First-principles data

CuAlTe2 (P3m1) (P = 6 GPa) was studied in PBEsol (remark: doubtful; without LO-TO splitting), where its highest optical phonon frequency at Γ equals 375 cm-1.
Experiment gives GaP (zinc blende, F-43m) a highest zone-centre phonon of 367 cm⁻¹ (Raman spectroscopy). Within PBEsol, wurtzite GaP (remark: without LO-TO splitting) is found to have a highest optical phonon frequency at Γ of 366 cm-1.
TiSi2GeO8 (P-1) was studied in PBEsol (remark: without LO-TO splitting), where its highest optical phonon frequency at Γ equals 856 cm-1.
Experiment gives unstrained GaAs (F-43m) a highest zone-centre phonon of 269.1 cm⁻¹ (polycrystal, 295 K, micro-Raman). GaAs (+1.6% strain along the [110] axis, no transverse cell relaxation) was studied in LDA (remark: without LO-TO splitting), where its highest optical phonon frequency at Γ equals 269 cm-1.
CaAl2ZrO6 (R32) was studied in MACE-MPA-0 (machine-learned potential) (remark: without LO-TO splitting), where its highest optical phonon frequency at Γ equals 767 cm-1.
Hf3CrN4 (C2/m) was studied in MACE-MPA-0 (machine-learned potential) (remark: without LO-TO splitting), where its highest optical phonon frequency at Γ equals 511 cm-1.
Measurements on MgF2 (P42/mnm) find a highest zone-centre phonon of 511.2 cm⁻¹ (rutile, single crystal, 300 K, Raman spectroscopy). Within PET-OMAD-S+D3(BJ) (machine-learned potential), rutile MgF2 (P42/mnm) (remark: without LO-TO splitting) is found to have a highest optical phonon frequency at Γ of 514 cm-1.
Within MACE-MPA-0+D3(BJ) (machine-learned potential), LiInSn2O6 (Pmm2) (remark: without LO-TO splitting) is found to have a highest optical phonon frequency at Γ of 697 cm-1.
Within PET-MAD-S 1.6 (machine-learned potential), HfTaSi2 (Pmmm) (remark: without LO-TO splitting) is found to have a highest optical phonon frequency at Γ of 372 cm-1.
CoPt (Pm-3m) was studied in PBEsol (remark: without LO-TO splitting), where its highest optical phonon frequency at Γ equals 208 cm-1.
Within PBE, WGeSi (I4mm) (under biaxial strain of +1.5% in the (001) plane) (remark: without LO-TO splitting) is found to have a highest optical phonon frequency at Γ of 357 cm-1.
Within r2SCAN, LaB2 (I4/mmm) (remark: without LO-TO splitting) is found to have a highest optical phonon frequency at Γ of 1121 cm-1.
CdHgSTe (P3m1) was studied in PET-OMat-S (machine-learned potential) (remark: without LO-TO splitting), where its highest optical phonon frequency at Γ equals 241 cm-1.
Within PBE, BaZnNF (P4/nmm) (remark: without LO-TO splitting) is found to have a highest optical phonon frequency at Γ of 401 cm-1.
When unstrained GeTe (R3m) is measured, the highest zone-centre phonon is 123 cm⁻¹ (Raman). Within PET-OMAD-S (machine-learned potential), alpha-GeTe (under biaxial strain of -1.6% in the (10-10) plane) (remark: without LO-TO splitting) is found to have a highest optical phonon frequency at Γ of 109 cm-1.
When Si0.75Ge0.25 (diamond-type random alloy, Fd-3m) is measured, the highest zone-centre phonon is 502 cm⁻¹ (film, 300 K, Raman scattering). GeSi3 (R3m) (at 0.5 GPa) was studied in Tersoff (force field) (remark: without LO-TO splitting), where its highest optical phonon frequency at Γ equals 522 cm-1.
MgZnSe2 (P3m1) was studied in PET-MAD-S 1.6 (machine-learned potential) (remark: without LO-TO splitting), where its highest optical phonon frequency at Γ equals 294 cm-1.
Experiment gives PtS2 (P-3m1) a highest zone-centre phonon of 343 cm⁻¹ (film, Raman). Within PBE+D3(BJ), PtS2 (P-3m1) (under uniaxial strain of -1% in the [11-20] direction) (remark: without LO-TO splitting) is found to have a highest optical phonon frequency at Γ of 332 cm-1.
Experimentally, unstrained K4CdP2 (R-3m) has a highest zone-centre phonon of 355 cm⁻¹ (powder, far-infrared absorption). K4CdP2 (R-3m) (under uniaxial strain of +1% in the [0001] direction) was studied in LDA (remark: without LO-TO splitting), where its highest optical phonon frequency at Γ equals 350 cm-1.
La2AgPbSi2 (Imm2) was studied in MACE-MPA-0 (machine-learned potential) (remark: without LO-TO splitting), where its highest optical phonon frequency at Γ equals 300 cm-1.
Within PBEsol, zincblende GeC (F-43m) ((001) plane strained biaxially by +3%, remaining dimensions unchanged) (remark: without LO-TO splitting) is found to have a highest optical phonon frequency at Γ of 619 cm-1.
CaPbC2O6 (R-3) was studied in MACE-MPA-0 (machine-learned potential) (remark: without LO-TO splitting), where its highest optical phonon frequency at Γ equals 1392 cm-1.
Within PBEsol, NaLiTe2 (P63/mmc) (P = 1.5 GPa) (remark: without LO-TO splitting) is found to have a highest optical phonon frequency at Γ of 211 cm-1.
Cu3Au-type PtNi3 (P = 2 GPa) was studied in PBE (remark: without LO-TO splitting), where its highest optical phonon frequency at Γ equals 253 cm-1.
In4AsN3 (P-43m) was studied in GFN1-xTB (tight binding) (remark: without LO-TO splitting), where its highest optical phonon frequency at Γ equals 413 cm-1.
Within PBE, HfSnO4 (P-4m2) (remark: without LO-TO splitting) is found to have a highest optical phonon frequency at Γ of 666 cm-1.
Fe2PtNi5 (Cmmm) was studied in MACE-MPA-0 (machine-learned potential) (remark: without LO-TO splitting), where its highest optical phonon frequency at Γ equals 257 cm-1.
When InS (Pnnm) is measured, the highest zone-centre phonon is 317.6 cm⁻¹ (single crystal, 300 K, Raman scattering). InS (P-6m2) was studied in SevenNet-l3i5+D3(BJ) (machine-learned potential) (remark: without LO-TO splitting), where its highest optical phonon frequency at Γ equals 286 cm-1.
Within PBEsol, W3SnC (Pm-3m) (remark: without LO-TO splitting) is found to have a highest optical phonon frequency at Γ of 679 cm-1.
ZrTi3O8 (Cmmm) (sheared by +1.5% between the [100] and [010] axes) was studied in LDA (remark: without LO-TO splitting), where its highest optical phonon frequency at Γ equals 811 cm-1.
Within PBE+D3(BJ), SnMoS4 (P-6m2) (under biaxial strain of -1% in the (0001) plane) (remark: without LO-TO splitting) is found to have a highest optical phonon frequency at Γ of 433 cm-1.
Within MACE-MPA-0 (machine-learned potential), Na2Zn (I4/mcm) (remark: doubtful: it relaxed to a cell whose proportions differ from the given one's by over 8%; without LO-TO splitting) is found to have a highest optical phonon frequency at Γ of 171 cm-1.